{"compound": "ZrSe2", "space_group": "Fm-3m", "method": "optB88-vdW", "average vF [10⁵ m/s]": 2.953, "stiffness matrix element C11 [GPa]": 166.4, "stiffness matrix element C12 [GPa]": 48.50, "stiffness matrix element C44 [GPa]": -5.94}
{"compound": "L10 MnPd", "space_group": "P4/mmm", "method": "LDA", "remark": "not the ground state", "average vF [10⁵ m/s]": 5.015, "spin polarisation in the vicinity of the Fermi level [%]": -43.22, "maximum local spin moment [μ_B]": 3.782, "lab value": "MnPd (CuAuI type, P4/mmm): ordered moment = 4.4 μB (for Mn, 298 K, neutron diffraction)"}
{"compound": "ordered InSb0.5As0.5", "space_group": "P4mm", "method": "PBE+D3(BJ)", "average vF [10⁵ m/s]": 5.538}
{"compound": "HfMoN2", "space_group": "P-3m1", "system": "+1% biaxial strain in the (0001) plane", "method": "PBEsol", "average vF [10⁵ m/s]": 3.868}
{"compound": "CaAg", "space_group": "Cmcm", "method": "PBEsol", "average vF [10⁵ m/s]": 5.525, "m.p. [K]": 906.2, "lab value": "melting point = 939 K"}
{"compound": "Heusler FeCo2Ge", "space_group": "Fm-3m", "system": "at 10 GPa", "method": "PBE", "average vF [10⁵ m/s]": 2.641, "maximum local spin moment [μ_B]": 2.771}
{"compound": "L10 NiCu", "space_group": "P4/mmm", "method": "r2SCAN", "average vF [10⁵ m/s]": 3.379}
{"compound": "AuCu3-type Pd3Mg", "method": "PBE", "remark": "doubtful", "average vF [10⁵ m/s]": 3.486}